Calculated properties

At the PET-MAD-S 1.6 (machine-learned potential) level, MgCd3S2Se2 (P3m1) shows an E_form of -1.0 eV/atom.

At the PET-OMat-S (machine-learned potential) level, WHfO₅ (Amm2) shows a cell volume per atom of 15 Å^3/atom.

According to DFT (PBEsol), ordered Cd₀.₂₅Mg₀.₅Zn₀.₂₅Te (P4̄2m) (+1% uniaxial deformation along [100]) has a c lattice constant of 6.341 Å, a ρ of 4.745 g/cm³, a mean nearest-neighbour distance of 2.705 Å, a minimum first-shell coordination distance d_min of Te of 2.653 Å, a longest Te–X distance (X = first-shell neighbor) of 2.812 Å and a mean strain normal to the load axis of -0.395 %.

According to DFT (PBEsol), InCdCuO₃ (P3m1) has a cell volume per atom of 12 Å^3/atom.

According to PET-OMat-S (machine-learned potential), GeSi₂N₄ (P2₁/m) has an E_form of -0.8 eV/atom.

According to PBE+D3(BJ), SnVS₄ (P3̄m1) (-2% uniaxial deformation along [11̄00]) has an a-axis length of 3.426 Å, a c lattice constant of 11.33 Å, a ρ of 4.241 g/cm³, a mean nearest-neighbour distance of 2.451 Å, a minimum first-shell coordination distance d_min of S of 2.386 Å and a longest S–X distance (X = first-shell neighbor) of 2.531 Å.

In the lab, Te (P3121) shows a volume of 33.94 Å³/atom (diffraction). At the DFT (LDA) level, tellurium (Pm3̄m) shows a cell volume per atom of 31 Å^3/atom.

According to DFT (r2SCAN), RhRu₃ (Pmm2) has a cell volume per atom of 14 Å^3/atom.